Calculated properties

rVV10 run on C11H12FIN4O3 in P1, at 0.5 GPa finished: cell volume per atom = 10 Å^3/atom [measured: C11H12FIN4O3 (P1) at ambient pressure: volume = 10.30 Å³/atom (293 K, diffraction)]
DFT-PBEsol run on Mg8SeTe7 in Pmm2 finished: cell volume per atom = 32 Å^3/atom